First-principles data

Ta2CrCo3 (R-3m) by HSE → elastic stiffness coefficient c33 505.0 GPa, elastic stiffness coefficient c44 112.4 GPa, highest Gamma-point phonon wavenumber of the calculated cell 364.6 1/cm, VRH Poisson's ratio 0.287, longitudinal sound velocity v_l (polycrystalline) 5.899 km s⁻¹, transverse elastic wave velocity in the polycrystal 3.223 km s⁻¹
Zn4SSe3 (P-43m), at 2 GPa by PET-MAD-S 1.6+D3(BJ) (machine-learned potential) → orientation-averaged phonon thermal conductivity at room temperature 19.83 W m-1 K-1, isotropic average of the lattice thermal conductivity tensor at room temperature in the absence of isotopic disorder 20.69 W m-1 K-1
Sc2GeSe (C2/m) by r²SCAN → a-axis lattice constant 6.711 Å, b-axis lattice constant 3.873 Å, length of lattice vector c 6.809 Å, density ρ 4.798 g/cm^3, average nearest-neighbor distance ⟨d_NN⟩ 2.729 Å, mean bond length at the Ge site for 6-fold coordination 2.704 Å
1T-vanadium ditelluride (#164), -4.5% biaxial strain in the (0001) plane, other dimensions held by r2SCAN+D3(BJ) → DOS within ~0.2 eV of E_F 0.629 states/eV per atom, average Fermi velocity 2.547 10⁵ m/s, spin polarization around the Fermi energy 68.87 %, maximum atom-resolved spin moment 1.506 μ_B, total energy per atom referenced to zero strain 40.51 meV per atom, mean biaxial stress (tension positive) -6.179 GPa
IrCu₂Al₄ (#65) by r2SCAN+SOC → DOS within ~0.2 eV of E_F 0.221 states/eV per atom
CaGeN (#129), +2% uniaxial strain along [001] by MACE-MPA-0 (machine-learned potential) (remark: without LO-TO splitting) → ω_max(Γ) 716 1/cm
Pb₅CdS₆ (#164) by SevenNet-l3i5 (machine-learned potential) → Voigt–Reuss–Hill shear modulus 20.38 GPa, VRH-averaged elastic modulus E 54.57 GPa, elastic stiffness coefficient c11 77.53 GPa, elastic stiffness coefficient c12 46.26 GPa, elastic stiffness coefficient c13 44.63 GPa, elastic stiffness coefficient c33 81.62 GPa
AlNi (#166) by r²SCAN → average volume per atom 12.2 Å3/atom; vs expt.: AlNi (Pm-3m): volume 11.96 Å³/atom (diffraction)
MgTlF₃ fluoroperovskite, at 2 GPa by r²SCAN (remark: without LO-TO splitting) → ω_max(Γ) 415 1/cm
V6SiAs (Pm-3) by HSE → DOS within ~0.2 eV of E_F 0.698 states/eV per atom
In₄P₃As (#166) by r²SCAN → compression modulus 81 GPa
NiIn (#194) by LDA → average volume per atom 16.6 Å3/atom
Sc₂NiZn (#38) by GGA-PBEsol → average volume per atom 17.2 Å3/atom
MgHg₂ZnS₄ (#160) by HISS+SOC → computed lowest direct band-gap energy E_dir 1.971 eV
ZrMoC₂ (#194) by r²SCAN → DOS within ~0.2 eV of E_F 0.033 states/eV per atom
Hg₅Se₄Te (#160), -2.4% uniaxial strain along [0001] by SevenNet-0 (machine-learned potential) → lowest q = 0 optical phonon frequency ν_opt (minus sign if imaginary) 12.77 1/cm
Hg₄Se₃Te (#156) by Stillinger-Weber (force field) → elastic stiffness coefficient c44 15.68 GPa, VRH Poisson's ratio 0.343, longitudinal sound velocity v_l (polycrystalline) 2.929 km s⁻¹, transverse elastic wave velocity in the polycrystal 1.431 km s⁻¹, Debye temperature (elastic) 154.9 K
Pb₂CdI₆ (#162) by r2SCAN+D3(BJ) → average volume per atom 41.1 Å3/atom
BaSrCdAs₂ (#36), -1% biaxial strain in the (001) plane by PET-OMat-S (machine-learned potential) (remark: without LO-TO splitting) → ω_max(Γ) 169 1/cm
PbGe3O8 (Cmmm) by vdW-DF (remark: doubtful: it includes the strain energy of another functional's geometry) → heat of formation -1.19 eV/atom
Li₂HfZn₃ (#123) by optB86b-vdW → DOS within ~0.4 eV of E_F 0.503 states/eV per atom
Si₄CGe₃ (#38) by r²SCAN → DOS within ~0.2 eV of E_F 0.055 states/eV per atom
Mg₄Hg₂Se₄TeS (#8) by r²SCAN → heat of formation -1.02 eV/atom
Cr3Si-type V₃Pt, +2.4% biaxial strain in the (001) plane by HSE → lowest q = 0 optical phonon frequency ν_opt (minus sign if imaginary) 103.4 1/cm
Mn₅Co (#189) by GGA-PBEsol (remark: without LO-TO splitting) → ω_max(Γ) 298 1/cm
Cd₄HgZnTe₆ (#156) by HSE (remark: without LO-TO splitting) → ω_max(Γ) 180 1/cm
NaBaLaWO₆ (#216) by HSE → heat of formation -2.68 eV/atom
WRh3 (P63/mmc) by HSE → DOS within ~0.2 eV of E_F 0.602 states/eV per atom
tetragonal rutile stannic oxide, -1.2% biaxial strain in the (100) plane by GGA-PBEsol (remark: without LO-TO splitting) → ω_max(Γ) 740 1/cm; vs expt.: unstrained SnO2 (rutile, P42/mnm): highest zone-centre phonon 777 cm⁻¹ (single crystal, B2g mode)
Au₂AgNiIn₂ (#5), +3% biaxial strain in the (010) plane, other dimensions held by GGA-PBEsol → lowest q = 0 optical phonon frequency ν_opt (minus sign if imaginary) 33.67 1/cm
Ba₄Tl₃InBi₂As₂ (#8) by r²SCAN → average volume per atom 37.3 Å3/atom
Cu₂CoIrS₄ (#6) by HSE (remark: doubtful) → average volume per atom 17.4 Å3/atom